First-principles data

When IrScSi$_{3}$ (space group No. 107) is calculated with PET-MAD-S 1.6 (machine-learned potential), the K$_{0}$ is 134 GPa.
We ran PET-MAD-S 1.6 (machine-learned potential) on NbTiB (space group No. 156) and found that its K$_{0}$ is 142 GPa.
When ScAl2N3 (space group P3m1) is calculated with PET-OMAD-S (machine-learned potential), the K$_{0}$ is 172 GPa.
When Ge5C3 (space group P-43m) is calculated with PBEsol, the K$_{0}$ is 135 GPa.
When Ti4Fe3Re (space group Im-3m) is calculated with PET-OMAD-S (machine-learned potential), the K$_{0}$ is 193 GPa.
When NaCl-type SrTe is calculated with PBEsol, the K$_{0}$ is 36 GPa. Experiment gives it a bulk modulus of 39.5 GPa (powder).
When Pd$_{2}$CaP$_{2}$ (space group No. 139) is calculated with PBEsol, the K$_{0}$ is 128 GPa.
We ran PBEsol on α-GeTe and found that its K$_{0}$ is 44 GPa. Experiment gives it a bulk modulus of 49.9 GPa.
We ran PET-OMAD-S (machine-learned potential) on half-Heusler YPdBi (space group F-43m) and found that its K$_{0}$ is 82 GPa.
We ran PBEsol on zinc-blende HgSe and found that its K$_{0}$ is 52 GPa. Experiment gives HgSe (F-43m) a bulk modulus of 51.6 GPa (zinc blende, high-pressure elastic constant measurement).
When Heusler SnNi$_{2}$Hf is calculated with PBEsol, the K$_{0}$ is 172 GPa.
We ran PBEsol on La$_{3}$Li (space group No. 221) and found that its K$_{0}$ is 28 GPa.